Simulation summary

Zr2Be2In (No. 127)
functional: r²SCAN
spin polarisation of the current, negative for the minority spin: 0.00 %
lowest plasma frequency of any direction: 2.90 eV
highest plasma frequency of any direction: 3.65 eV
resistivity times mean free path: 19.1 10⁻¹⁶ Ω m²
resistivity times mean free path, along the best axis: 14.1 10⁻¹⁶ Ω m²
resistivity times mean free path, along the worst axis: 23.3 10⁻¹⁶ Ω m²

MgIn2S4 (Imma)
functional: r2SCAN+rVV10
volume: 22.0 Å³ per atom
expt.: MgIn2S4 (Fd-3m): volume = 21.80 Å³/atom (diffraction)

La3N2Se (No. 164)
functional: r²SCAN
energy of formation: -1.78 eV per atom

ScNbGe (No. 129)
functional: GGA-PBEsol
volume: 18.5 Å³ per atom

Zr6MnTe2 (No. 189), wavelength: 633, thickness: 10
functional: r2SCAN, from the optical spectrum
plasma energy of the free electrons: 2.49 eV

MgMo2O4 (No. 227)
functional: Boltzmann equation in r2SCAN+U
remark: without scattering by spins
ratio of the best direction's lattice thermal conductivity to the worst's at 300 K by the Boltzmann equation in r2SCAN+U: 1.00
lattice thermal conductivity in its worst direction at 300 K by the Boltzmann equation in r2SCAN+U: 30.11 W/(m K)
mean lattice thermal conductivity at 300 K by the Boltzmann equation in r2SCAN+U: 30.11 W/(m K)
mean lattice thermal conductivity in r2SCAN+U at 300 K in grains of 20 nm: 5.99 W/(m K)

ErCo2Si2 (I4/mmm)
functional: r²SCAN
ratio of the second-greatest to the greatest of the three principal plasma energies: 0.68
share of sunlight that a flat surface absorbs: 45 %
transmittance of daylight through a film 10 nm thick: 38 %
plasmonic quality −ε1/ε2 at 633 nm: 0.22
reflectance at 633 nm: 50 %
contrast of the reflectance between polarisations at 633 nm: 25 points

olivine-type NaGdGeO4
functional: r²SCAN
bulk modulus: 91 GPa

scheelite CaWO4
functional: derived from AMSET without the carriers' screening of phonons (r2SCAN's bands fitted to HSE06's, with spin-orbit coupling), and from the phonons' Boltzmann equation (r2SCAN)
peak figure of merit with electrons at 900 K for the lattice scaled from 300 K: 0.098

SrZr(BO3)2 (No. 148)
functional: r²SCAN
energy of formation: -3.17 eV per atom

Cs2LiNbSe4 (No. 70)
functional: an independent-particle absorption spectrum (r2SCAN+rVV10, shifted to HSE06's gap)
computed height of the onset of absorption above the band gap: 0.25 eV
birefringence at 589 nm: 0.113
refractive index at 589 nm: 2.32

GaTi4N3 (No. 194)
functional: r²SCAN
volume: 11.2 Å³ per atom

zinc-blende BeS
functional: r2SCAN+rVV10
density: 2.38 g/cm³
energy above competing phases: -1237 meV/atom
cohesive energy: 4.72 eV/atom
expt.: density = 2.36 g/cm³ (cubic, 298 K), cohesive energy = 824 kJ/mol (heats of formation)

CuMg5O6 (C2/m)
functional: HSE
free path beyond which half of the heat is carried at 300 K by the Boltzmann equation in HSE06: 51.9 nm
share of the heat-carrying phonons' scattering that is by four-phonon collisions at 300 K by the Boltzmann equation in HSE06: 7.2 %

half-Heusler MgPdSb
functional: r²SCAN
volume: 20.8 Å³ per atom

Pt8In2As (No. 123)
functional: r²SCAN
shear modulus: 67 GPa
Young's modulus: 182 GPa

CaO2 (No. 139)
functional: HSE
computed band gap: 5.01 eV

Sc4GeS3 (No. 166), spin-orbit: if heavy
functional: r2SCAN with the coupling to phonons
Sommerfeld coefficient γ in r2SCAN, with any correction for spin-orbit coupling: 10.67 mJ/(mol K²)

PbLa2Te4 (I-42d), temperature: 300
functional: Boltzmann equation in PET-MAD, on a structure that the potential relaxed and DFT didn't
mean width of the phonons, as a share of their frequency, at 300 K by the Boltzmann equation in a learned potential: 10.55 %

PrAlO3 (No. 167)
functional: r²SCAN
remark: 4f levels left out
computed band gap: 4.49 eV

Ca2Cu3SbO6 (No. 167)
functional: r²SCAN
net moment: 0.00 μB per atom

GaBr2 (No. 52)
functional: a calculation of effective masses (r2SCAN on HSE06's structure, without spin-orbit coupling)
density-of-states mass of the electrons: 1.26 mₑ
density-of-states mass of the holes: 11.80 mₑ
mean hole mass: 10.25 mₑ
electrons' least distance to the next band, among the states near their edge: 0.05 eV
electron mass in the lightest direction: 0.73 mₑ
electron mass in the heaviest direction: 1.62 mₑ

CrTi2Te4 (No. 12)
functional: r²SCAN
density: 6.16 g/cm³
energy above competing phases: -8 meV/atom
cohesive energy: 3.88 eV/atom
states at Fermi level: 0.26 per eV per atom

Bi2MnS4 (C2/m)
functional: Boltzmann equation in r2SCAN+rVV10
share of the lattice thermal conductivity that is tunnelling between modes at 300 K by the Boltzmann equation in r2SCAN: 20.00 %
mean width of the phonons, as a share of their frequency, at 300 K by the Boltzmann equation in r2SCAN: 5.50 %